- Cs₂AgAs (Cmcm): DFT-PBEsol (remark: doubtful) average electronic part of the relative permittivity 7.362, long-wavelength index of refraction (isotropic average) 2.713
- ZrTi2Ni3Si3 (P3m1): DFT (r2SCAN) average volume per atom 14.9 Å^3/atom
- MgY2Cu (P4mm), on the lattice of MgY2Ag: DFT (r2SCAN) calculated energy gap 0.00 eV
- ZnIn₂Cl₄ (C2/m): hybrid DFT (HSE06) electron band mass 0.62 m_e
- CsAlSbH (R3m): AK13 average electronic part of the relative permittivity 5.369, long-wavelength index of refraction (isotropic average) 2.317
- Zr2SnS2Se4 (P3m1), on the lattice of Zr2TiS2Se4: r2SCAN+D3(BJ) lowest optical phonon frequency at Γ (imaginary shown as negative) 25.36 cm^-1
- HfVB₄ (Pmma), (2+2) SL: DFT-PBEsol bulk resistivity at room temperature 25.4 μΩ cm
- NaLa₂RuO₆ (C2/m): DFT (r2SCAN) (remark: not the ground state) average volume per atom 13.2 Å^3/atom [experimental value: NaLa2RuO6 (P21/c): volume 13.24 Å³/atom (diffraction)]